First-principles data

crystal & space group & functional & volume [Å³ per atom] & lab value \\
\hline
InBAl$_{2}$As$_{4}$ & Pm, #6 & LDA & 21.0 & - \\
InGaO$_{3}$ & R32, #155 & PBE & 11.6 & InGaO3 (P63/mmc): volume 11.42 Å³/atom (diffraction) \\